| crystal | symmetry | case | theory | calculated bandgap energy [eV] | measured |
|---|---|---|---|---|---|
| L12 Ni3Sn | No. 221 | +3% biaxial strain in (001), no Poisson relaxation | revTPSS | 0.0 | unstrained Ni3Sn (P63/mmc): band gap = 0 eV (a metal, no gap) |
| K2GeCl6 | I4/m | +3% shear strain between [100] and [001] | DFT (PBEsol) | 2.0 | - |
| ZnScGaSe2STe | P1 | - | LAK | 2.1 | - |
| Mg3ZnSi2O8 | R-3m | on the lattice of Mg3ZnGe2O8 | hybrid DFT (HSE06) | 5.1 | - |
| CdSeSn4Te4 | No. 160 | using the Sn4GeSeTe4 cell parameters | HSE12 | 0.3 | - |
| Bi2CaO6 | No. 162 | (0001) in-plane biaxial strain of +0.5% | rVV10 | 1.2 | - |
| Au2LaSn2 | No. 11 | - | DFT (PBEsol) | 0.0 | - |
| BiSn2Sr | No. 123 | - | LAK | 0.0 | - |